G₀W₀@r²SCAN gives Cd2Si2Sb3P (space group C2, no. 5) a min. E_g^dir (G0W0, r2SCAN start) of 1.10 eV and a difference between the direct and fundamental band gaps (G0W0 from r2SCAN) of 0.00 eV.
G₀W₀@r²SCAN gives Y2Cl3 (space group C2/m, no. 12) (start: r²SCAN) a min. E_g^dir (G0W0, r2SCAN start) of 1.65 eV and a difference between the direct and fundamental band gaps (G0W0 from r2SCAN) of 0.15 eV. When Y2Cl3 (C2/m) is measured, the optical gap is 1.14 eV (at room temperature, from optical reflectance, on a pressed powder).
G₀W₀@r²SCAN predicts that CaAs2O6 (space group P-31m, no. 162) has a min. E_g^dir (G0W0, r2SCAN start) of 6.98 eV and a difference between the direct and fundamental band gaps (G0W0 from r2SCAN) of 0.32 eV.
G₀W₀@r²SCAN gives HgCd4Te5 (space group R3m) a min. E_g^dir (G0W0, r2SCAN start) of 1.11 eV and a difference between the direct and fundamental band gaps (G0W0 from r2SCAN) of 0.00 eV. Experiment gives HgCd4Te5 (alloy, F-43m) a band gap of 1.05 eV (300 K, optical transmission).
G₀W₀@r²SCAN predicts that pyrochlore Sc2Si2O7 (space group Fd-3m) has a min. E_g^dir (G0W0, r2SCAN start) of 6.87 eV and a difference between the direct and fundamental band gaps (G0W0 from r2SCAN) of 0.10 eV.
G₀W₀@r²SCAN predicts that Na2MgCl4 (space group Pbam, no. 55) has a min. E_g^dir (G0W0, r2SCAN start) of 8.31 eV and a difference between the direct and fundamental band gaps (G0W0 from r2SCAN) of 0.00 eV.
G₀W₀@r²SCAN gives HgCd2Te3 (space group Cc, no. 9) a min. E_g^dir (G0W0, r2SCAN start) of 1.05 eV and a difference between the direct and fundamental band gaps (G0W0 from r2SCAN) of 0.00 eV.
G₀W₀@r²SCAN gives beta-LiGaO2 a min. E_g^dir (G0W0, r2SCAN start) of 6.20 eV and a difference between the direct and fundamental band gaps (G0W0 from r2SCAN) of 0.00 eV. Measurements on it find a band gap of 5.6 eV (powder, optical band gap).
G₀W₀@r²SCAN gives Zn3Ta2O8 (space group C2/c, no. 15) (start: r²SCAN) a min. E_g^dir (G0W0, r2SCAN start) of 5.87 eV and a difference between the direct and fundamental band gaps (G0W0 from r2SCAN) of 0.05 eV. Experimentally, it has a band gap of 4.5 eV (powder, UV-Vis diffuse reflectance).
G₀W₀@r²SCAN gives ScGaO3 (space group P63/mmc, no. 194) a min. E_g^dir (G0W0, r2SCAN start) of 5.41 eV and a difference between the direct and fundamental band gaps (G0W0 from r2SCAN) of 0.14 eV.
G₀W₀@r²SCAN predicts that Rb4OBr2 (space group I4/mmm, no. 139) (start: r²SCAN) has a min. E_g^dir (G0W0, r2SCAN start) of 2.56 eV and a difference between the direct and fundamental band gaps (G0W0 from r2SCAN) of 0.00 eV.
G₀W₀@r²SCAN predicts that Lu4Hf3O12 (space group P-1, no. 2) has a min. E_g^dir (G0W0, r2SCAN start) of 6.75 eV and a difference between the direct and fundamental band gaps (G0W0 from r2SCAN) of 0.05 eV.
G₀W₀@r²SCAN predicts that beta-FeSi2 (start: r²SCAN) has a min. E_g^dir (G0W0, r2SCAN start) of 1.07 eV and a difference between the direct and fundamental band gaps (G0W0 from r2SCAN) of 0.05 eV. Experimentally, FeSi2 (Cmce) has a smallest direct gap of 0.87 eV (β, 77 K, optical measurements).
G₀W₀@r²SCAN predicts that Ba8Bi4O17 (space group Cm, no. 8) has a min. E_g^dir (G0W0, r2SCAN start) of 2.32 eV and a difference between the direct and fundamental band gaps (G0W0 from r2SCAN) of 0.00 eV.
G₀W₀@r²SCAN predicts that Sr4Ti3Nb2O15 (space group R-3m, no. 166) has a min. E_g^dir (G0W0, r2SCAN start) of 3.47 eV and a difference between the direct and fundamental band gaps (G0W0 from r2SCAN) of 0.08 eV.
G₀W₀@r²SCAN gives HgCdTe2 (space group R3m, no. 160) a min. E_g^dir (G0W0, r2SCAN start) of 0.52 eV and a difference between the direct and fundamental band gaps (G0W0 from r2SCAN) of 0.00 eV.